Ge3N4 (space group P31c) | DFT (LDA) | density: 5.317 g/cm³ | mean distance to the nearest neighbour: 1.823 Å | lattice constant a: 8.176 Å | lattice constant c: 5.911 Å | mean distance from the Ge site to its 4 nearest neighbours: 1.830 Å; vs measured: density = 5.25 g/cm³ (α), a = 8.202, c = 5.941 Å (powder)